DFT results

Crystal & Space group & Functional & Remark & Result & experimental value \\
\hline
wurtzite cadmium selenide & - & revPBE+D3(BJ) & - & volume 28.4 Å³ per atom & volume 28.05 Å³/atom (diffraction) \\
ordered Ba₀.₅Sr₀.₅HfAg₂Bi₂ & R3m, no. 160 & PBE & doubtful: it includes the strain energy of another functional's geometry & energy of formation -0.10 eV per atom & - \\